According to rev-vdW-DF2, WMoS2Se2 [P-6m2] has a calculated largest spacing between adjacent energy levels near the Fermi level of 0.592 eV and a calculated HOMO-LUMO energy gap ΔE_HL of 0.592 eV. Measurements on WMoS2Se2 (alloy, P63/mmc) find an optical gap of 1.74 eV (nanostructure, UV-Vis absorbance).

According to LDA, C substituting for N (next to 2 Ge and 2 Si) in SnGe2Si3N8 [Imm2] (1 in 16) has a calculated largest spacing between adjacent energy levels near the Fermi level of 1.484 eV and a calculated HOMO-LUMO energy gap ΔE_HL of 0.000 eV.

At the HISS level, neutral Ge on the Be site (Ge_Be) in BeHgGeSe4 [I-4] (35-atom supercell) (remark: doubtful) shows a calculated largest spacing between adjacent energy levels near the Fermi level of 1.159 eV.

At the PBE0 level, a neutral vacant Se site (Va_Se) (site 1 of 2) in Pb3SSe2 [P21/m] (24-atom supercell) shows a calculated largest spacing between adjacent energy levels near the Fermi level of 0.943 eV and a calculated HOMO-LUMO energy gap ΔE_HL of 0.943 eV.

According to DD-RSH-CAM, a neutral F vacancy in Cs3H2F [P-3m1] (24-atom cell) has a calculated largest spacing between adjacent energy levels near the Fermi level of 2.898 eV, a calculated HOMO-LUMO energy gap ΔE_HL of 1.944 eV, a total spin magnetic moment of the cell of 1 Bohr magnetons and a highest spin magnetic moment among all atomic sites of 0.022 Bohr magnetons.

At the HSE06 level, neutral Ge on the Si site (Ge_Si) (next to 1 Ge and 3 Si) in GeSi3 [Pmm2] (32-atom supercell) shows a calculated largest spacing between adjacent energy levels near the Fermi level of 0.750 eV and a calculated HOMO-LUMO energy gap ΔE_HL of 0.750 eV.

At the r2SCAN level, a P atom occupying a Sn lattice site (P_Sn) in orthorhombic cadmium stannate (1-in-4 replacement) shows a calculated largest spacing between adjacent energy levels near the Fermi level of 0.851 eV and a calculated HOMO-LUMO energy gap ΔE_HL of 0.000 eV.

According to PBEsol, a Sb atom occupying a S lattice site (Sb_S) (site 2 of 2) in 4H-zinc sulfide [P63mc] (1-in-16 replacement) (remark: doubtful: the moment doesn't fit the electron count, so bands are partly filled on this k-mesh) has a calculated largest spacing between adjacent energy levels near the Fermi level of 0.833 eV and a calculated HOMO-LUMO energy gap ΔE_HL of 0.000 eV. Experimentally, undoped ZnS (4H, P63mc) has a band gap of 3.85 eV.

According to HSE06, a Zn atom occupying a Fe lattice site (Zn_Fe) in calcite-type iron borate (1-in-8 replacement) has a calculated largest spacing between adjacent energy levels near the Fermi level of 2.943 eV, a calculated HOMO-LUMO energy gap ΔE_HL of 0.000 eV, a total spin magnetic moment of the cell of 4 Bohr magnetons and a highest spin magnetic moment among all atomic sites of 4.249 Bohr magnetons.

According to r²SCAN+D3(BJ), CsNaC2 [Pbcm] has a calculated largest spacing between adjacent energy levels near the Fermi level of 3.608 eV and a calculated HOMO-LUMO energy gap ΔE_HL of 3.608 eV.

At the GW (G0W0@r²SCAN) level, MgGa2SnN4 [Pm] shows a calculated largest spacing between adjacent energy levels near the Fermi level of 2.131 eV and a calculated HOMO-LUMO energy gap ΔE_HL of 2.131 eV.

According to HSE06, a Pb atom occupying a Sb lattice site (Pb_Sb) in Cs3SbTe3 [R3m] (1-in-4 replacement) has a calculated largest spacing between adjacent energy levels near the Fermi level of 0.995 eV, a calculated HOMO-LUMO energy gap ΔE_HL of 0.787 eV, a total spin magnetic moment of the cell of 1 Bohr magnetons and a highest spin magnetic moment among all atomic sites of 0.157 Bohr magnetons.